First-principles data

O$_{4}$SiSn in Cmmm / DFT (PBEsol) / cell volume per atom 10 Å³ per atom
KLiSe in P4/nmm / DFT (PBEsol) (remark: without LO-TO splitting) / highest phonon wavenumber at q = 0 (without LO–TO splitting) 370 cm⁻¹
ZrAg2Zn in Fm-3m, on the lattice of ZrCu2Zn / DFT (PBEsol) / mean density of states in a window of roughly ±0.2 eV centred on E$_{F}$ 0.293 states/eV per atom / mean Fermi speed 6.345 10⁵ m/s
ε-FeSi, pressure: 16 GPa / DFT-LDA (remark: doubtful: the gap is so narrow that the bands may be crossed or inverted) / calculated band-gap energy 0.1 eV [expt.: FeSi (B20, P213) at ambient pressure: band gap = 0.05 eV (at low temperature, approximate)]
tetragonal PtS, ε_[001] = +1.5%, uniaxial / HSE06@PBE / calculated band-gap energy 1.5 eV [expt.: unstrained PtS (tetragonal, B17, P42/mmc): optical gap = 0.8 eV (polycrystal)]
BGeLiO$_{4}$ in I-4, +1.6% equibiaxial strain in (001) / HSE06@PBE / calculated minimum direct energy gap 6.815 eV
Mo$_{5}$NbPt$_{2}$ in P-4m2 / DFT (PBE) (remark: doubtful: it includes the strain energy of another functional's geometry) / E$_{form}$ -0.2 eV atom⁻¹
B2 MgY in Pm-3m, +2.4% uniaxial strain along [110] / DFT (PBEsol) / electrical resistivity at 300 K 46 μΩ cm
Ga$_{3}$PSb$_{2}$ in Imm2 / DFT (PBEsol) / cell parameter a 4.165 Å / cell parameter along the b axis 12.47 Å / lattice parameter c 5.869 Å / ρ$_{calc}$ 5.269 g/cm3 / avg. NN distance r$_{NN}$ 2.455 Å
wurtzite CdSe in P63mc / PET-OMat-S (machine-learned potential) / lattice thermal conductivity at 300 K, averaged over x, y and z 8.485 W/m-K / 300 K lattice thermal conductivity (LTC) transverse to the c axis 7.956 W/m-K / lattice thermal conductivity in the c direction at 300 K 9.543 W/m-K / Tr(κ$_{L}$)/3 at 300 K with zero isotopic mass variance 8.657 W/m-K [expt.: thermal conductivity = 9 W/(m K) (295 K), thermal conductivity = 6.2 W/(m K) (hexagonal, point group 6mm, single crystal, in the basal plane, 293 K), thermal conductivity = 6.9 W/(m K) (hexagonal, single crystal, along c, undoped)]
GeSi$_{3}$ in P3m1, -1.6% equibiaxial strain in (0001) / PET-OMat-S (machine-learned potential) / strain energy per atom 6.923 meV/atom / mean in-plane stress (negative in compression) -3.391 GPa
C$_{2}$SiW in R3m / PET-OMAD-S (machine-learned potential) / K$_{0}$ 228 GPa